{"formula": "BaTiO₃", "sg": "Amm2, orthorhombic", "case": "under biaxial strain of +2.4% in the (001) plane, other dimensions fixed", "observed": "unstrained BaTiO3 (tetragonal, P4mm): smallest direct gap 3.05 eV (single crystal, 298 K, from k^2 extrapolation, optical absorption edge)", "xc": "GW (G₀W₀@PBE)", "calculated smallest direct gap [eV]": 4.315}
{"formula": "InBa2NbO6", "sg": "P4/mmm", "xc": "GW (G₀W₀@PBEsol)", "calculated smallest direct gap [eV]": 3.035}
{"formula": "Rb₄SeS₄", "sg": "P4̄3m, cubic", "case": "sheared by +4.5% between the [110] and [001] axes", "xc": "HSE06@PBE", "calculated smallest direct gap [eV]": 1.866}
{"formula": "InGa₅N₆", "sg": "Cm, monoclinic", "xc": "mBJ", "calculated smallest direct gap [eV]": 2.444}
{"formula": "K2NbBiO6", "sg": "Fm-3m", "xc": "HSE06@PBE", "calculated smallest direct gap [eV]": 2.199}
{"formula": "In2GaP3", "sg": "Imm2", "xc": "GLLB-SC", "calculated smallest direct gap [eV]": 1.945}
{"formula": "Ge7Si", "sg": "P3m1", "case": "+1% biaxial strain in the (0001) plane", "xc": "GFN1-xTB (tight binding)", "remark": "doubtful: the gap is so narrow that the bands may be crossed or inverted", "calculated smallest direct gap [eV]": 0.093}
{"formula": "Li2CdSnS4", "sg": "Pmn21", "case": "+3% biaxial strain in the (010) plane, other dimensions held", "observed": "unstrained Li2CdSnS4 (Pmn21): band gap 3.26 eV (powder, diffuse reflectance)", "xc": "HSE06@PBE", "calculated smallest direct gap [eV]": 2.781}